DFT results

Task: estimate the r2SCAN result for Ta3NbC2 (space group P3m1).
Answer: magnetic moment 0.0 μB/atom

Q: What does PBEsol give for In3Te2Se2 (space group C2/m)?
A: The magnetic moment is 0.0 μB/atom.

Task: estimate the a calculation of effective masses (r2SCAN on HSE06's structure, without spin-orbit coupling) result for monoclinic Ba7Mo4O19 (space group C2/m).
Answer: distance from the electrons' edge to the other spin's 0.00 eV, electrons' distance to the next band at their edge 0.08 eV, holes' least distance to the next band, among the states near their edge 0.00 eV, hole mass in the lightest direction 4.96 mₑ, hole mass in the heaviest direction 35.6 mₑ and distance from the holes' edge to the other spin's 0.00 eV

Task: estimate the r2SCAN with spin-orbit coupling, by independent particles and with the shift to HSE06's gap result for tetragonal LaCuOTe (space group P4/nmm) (gap: HSE06, wavelength: 589, thickness: 500) (remark: rough).
Answer: absorption coefficient at 589 nm with spin-orbit coupling 0.2 per μm

Task: estimate the r2SCAN result for hexagonal ScRh6Ge4 (space group P-6m2).
Answer: volume 15 Å³/atom

Task: estimate the r2SCAN result for tetragonal FeAl3Si2 (space group I4cm).
Answer: resistivity at 300 K 90 μΩ cm

Task: estimate the G0W0@r2SCAN, with spin-orbit coupling where it matters, at 300 K result for MgO (space group Fm-3m).
Answer: density-of-states mass of the holes by G0W0 3.54 mₑ

Task: estimate the r2SCAN result for chalcopyrite AgInS2 (space group I-42d).
Answer: bulk modulus 59 GPa
When it is measured, the bulk modulus is 54.1 GPa (chalcopyrite).

Task: estimate the G0W0 with the Bethe-Salpeter equation (from r2SCAN) result for orthorhombic Zn2VN3 (space group Cmc2_1) (remark: estimated for the indirect exciton, with the direct one at 2.43 eV).
Answer: calculated optical gap by G0W0 and the Bethe-Salpeter equation 2.21 eV
Experiment gives Zn2VN3 (alloy, P63mc) a band gap of 2.15 eV (film, optical transmittance edge).

Task: estimate the HSE06 result for AlVO3 (space group R-3).
Answer: free path beyond which half of the heat is carried at 300 K by the Boltzmann equation in HSE06 48.0 nm and share of the heat-carrying phonons' scattering that is by four-phonon collisions at 300 K by the Boltzmann equation in HSE06 2.6 %

Task: estimate the DD-r2SCANH with spin-orbit coupling result for orthorhombic CaGe2O5.
Answer: excess of the least direct gap over the band gap by DD-r2SCANH 0.00 eV

Task: estimate the HSEsol result for rhombohedral MgTiN2 (space group R-3m).
Answer: calculated least direct gap 2.58 eV, density 4.37 g/cm³ and energy above competing phases -130 meV/atom

Task: estimate the r2SCAN+DMFT at 600 K with no U on the anions result for calcite-type VBO3 (space group R-3c).
Answer: photon energy at which an insulator's absorption reaches 5 per μm by DMFT 3.9 eV, solar absorptance of a 200 nm film by DMFT 32 %, absorption coefficient at 633 nm by DMFT 0.8 per μm and reflectance at 633 nm by DMFT 11 %

Q: What does r2SCANh give for SrZnB2O5 (space group C2/c)?
A: The static dielectric constant is 14.

Task: estimate the r2SCAN+rVV10 result for rhombohedral Ba5La3Te8 (space group R-3m).
Answer: volume 39 Å³/atom

Task: estimate the r2SCAN result for a (011)-oriented orthorhombic NbMo3 surface (space group Immm).
Answer: surface energy 3.2 J/m2

Q: What does a fit to the RPA's screening (on r2SCAN's bands) give for triclinic MgMo3S4 (space group P-1)?
A: The inverse range of the screening is 1.37 Å⁻¹.

Q: What does r2SCAN give for CdTl8 (space group I4/mmm)?
A: The magnetic moment is 0.0 μB/atom.

Q: What does r2SCAN give for tetragonal Li2TcF6 (space group P4_2/mnm)?
A: The formation energy is -2.8 eV/atom.

Task: estimate the r2SCAN result for cubic Zr4Co7Ge6 (space group Im-3m).
Answer: density 8.32 g/cm³, energy above competing phases -18 meV/atom, cohesive energy 5.19 eV/atom and states at Fermi level 0.40 per eV per atom

Task: estimate the r2SCAN+rVV10 result for orthorhombic Ag2HgSnSe4 (space group Pmn2_1).
Answer: magnetic moment 0.0 μB/atom

Q: What does r2SCAN give for a (11-3)-oriented monoclinic Mg2Ag5 surface (space group C2/c)?
A: The work function is 4.1 eV.

Q: What does rev-vdW-DF2 give for monoclinic Li5PSe4Cl2 (space group Cm)?
A: The formation energy is -1.2 eV/atom.

Q: What does r2SCANh give for orthorhombic W2O5 (space group Cmmm)?
A: The calculated band gap is 0.0 eV.